{"formula": "fluorite-type cobalt disilicide", "case": "+1.5% axial strain along [001] at fixed cross-section", "xc": "PBE+rVV10L", "remark": "without LO-TO splitting", "top optical phonon [cm-1]": 326}
{"formula": "CdPbSe₂", "sg": "P4̄m2", "xc": "GGA-PBE", "remark": "without LO-TO splitting", "top optical phonon [cm-1]": 149}
{"formula": "L21 HfCu₂Al", "xc": "PET-OMAD-S (machine-learned potential)", "remark": "without LO-TO splitting", "top optical phonon [cm-1]": 253}
{"formula": "ruthenium", "case": "pressure: 6 GPa", "xc": "PET-OMAD-S (machine-learned potential)", "remark": "without LO-TO splitting", "top optical phonon [cm-1]": 266}
{"formula": "NiCuSn", "sg": "I4mm", "xc": "MACE-MPA-0 (machine-learned potential)", "remark": "without LO-TO splitting", "top optical phonon [cm-1]": 206}
{"formula": "CsCl-type RuSi", "sg": "Pm-3m", "case": "-1.5% uniaxial strain along [110]", "xc": "PET-OMAD-S (machine-learned potential)", "remark": "without LO-TO splitting", "top optical phonon [cm-1]": 271}
{"formula": "NaI", "sg": "Fm-3m", "experiment": "NaI (Fm-3m): highest zone-centre phonon = 115 cm⁻¹ (film, far-infrared transmission)", "xc": "GGA-PBEsol", "remark": "without LO-TO splitting", "top optical phonon [cm-1]": 118}
{"formula": "cubic SrF2", "sg": "Fm-3m", "case": "+1.5% biaxial strain in the (110) plane", "experiment": "unstrained SrF2 (fluorite, Fm-3m): highest zone-centre phonon = 383 cm⁻¹ (300 K)", "xc": "GGA-PBEsol", "remark": "without LO-TO splitting", "top optical phonon [cm-1]": 283}
{"formula": "ZrTaGe₂", "sg": "R3̄m", "xc": "GGA-PBEsol", "remark": "without LO-TO splitting", "top optical phonon [cm-1]": 254}
{"formula": "B₂NP", "sg": "P3m1", "xc": "GFN1-xTB (tight binding)", "remark": "without LO-TO splitting", "top optical phonon [cm-1]": 938}
{"formula": "GaAl2P2Sb", "sg": "P3m1", "xc": "DFT-LDA", "remark": "without LO-TO splitting", "top optical phonon [cm-1]": 421}
{"formula": "white tin (tin)", "case": "(001)-plane biaxial strain: +1.6%", "experiment": "Sn (β-Sn, I41/amd): highest zone-centre phonon = 126.6 cm⁻¹ (Γ5 mode, zero-pressure value of fit to pressure data, Raman spectroscopy)", "xc": "GFN1-xTB (tight binding)", "remark": "without LO-TO splitting", "top optical phonon [cm-1]": 194}
{"formula": "nitratine (NaNO3)", "sg": "R-3c", "case": "at 2.5 GPa", "experiment": "NaNO3 (R-3c): highest zone-centre phonon = 1384 cm⁻¹ (powder, film, micro-Raman)", "xc": "GGA-PBEsol", "remark": "without LO-TO splitting", "top optical phonon [cm-1]": 1432}
{"formula": "akimotoite (magnesium metasilicate)", "case": "pressure: 6 GPa", "experiment": "MgSiO3 (R-3) at ambient pressure: highest zone-centre phonon = 802 cm⁻¹ (powder, 293 K, Raman spectroscopy)", "xc": "GGA-PBEsol", "remark": "without LO-TO splitting", "top optical phonon [cm-1]": 803}
{"formula": "W2IrPt", "sg": "Pmm2", "xc": "r²SCAN", "remark": "without LO-TO splitting", "top optical phonon [cm-1]": 190}
{"formula": "ScAlN₂", "sg": "P4̄m2", "case": "(001)-plane biaxial strain: -1.6%", "xc": "GGA-PBE", "remark": "without LO-TO splitting", "top optical phonon [cm-1]": 663}
{"formula": "AuIn₂", "sg": "Fm3̄m", "case": "pressure: 4 GPa", "xc": "GGA-PBE", "remark": "without LO-TO splitting", "top optical phonon [cm-1]": 125}
{"formula": "cadmium fluoride", "sg": "P4₂/mnm", "experiment": "CdF2 (Fm-3m): highest zone-centre phonon = 315 cm⁻¹ (300 K, Raman scattering)", "xc": "GGA-PBEsol", "remark": "without LO-TO splitting", "top optical phonon [cm-1]": 450}
{"formula": "B2 WMo", "xc": "GGA-PBEsol", "remark": "without LO-TO splitting", "top optical phonon [cm-1]": 189}
{"formula": "LiBGeS₄", "sg": "I4̄", "xc": "PET-OMat-S+D3(BJ) (machine-learned potential)", "remark": "without LO-TO splitting", "top optical phonon [cm-1]": 666}
{"formula": "hexagonal magnesium diboride", "case": "(112̄0)-plane biaxial strain: -0.8%", "xc": "PET-OMat-S (machine-learned potential)", "remark": "without LO-TO splitting", "top optical phonon [cm-1]": 689}
{"formula": "silicon carbide", "sg": "P6̄m2", "experiment": "SiC (3-layer polytype, F-43m): highest zone-centre phonon = 795 cm⁻¹ (Raman)", "xc": "GGA-PBEsol", "remark": "without LO-TO splitting", "top optical phonon [cm-1]": 887}
{"formula": "platinum(II) sulfide", "sg": "P4₂/mmc", "case": "pressure: 4 GPa", "xc": "GGA-PBEsol", "remark": "without LO-TO splitting", "top optical phonon [cm-1]": 494}
{"formula": "HfTiN", "sg": "Pmn2₁", "xc": "GGA-PBEsol", "remark": "without LO-TO splitting", "top optical phonon [cm-1]": 600}